pilsenite (Bi4Te3) [R-3m]; r2SCAN+rVV10; volume 34.9 Å3/atom; vs observed: volume = 34.22 Å³/atom (diffraction)
Ni-Cu-Al compound Ni2Cu3Al2 [#160], (0001) biaxial strain, ε = -3%; EAM (force field) (remark: doubtful: it relaxed to a cell whose proportions differ from the given one's by over 8%); volume 12.3 Å3/atom
Mn-Co-Pt compound Mn2Co3Pt3 [#115]; PBE; volume 13.3 Å3/atom
Sn4GeC3 [P-43m]; PBE; volume 19.4 Å3/atom